DFT results

Experimentally, BaTiO3 (Pm-3m) has a volume of 12.86 Å³/atom (diffraction).
Q: What does GGA-PBE give for cubic barium titanate [Pm3̄m]?
A: The volume is 13.0 Å3/atom.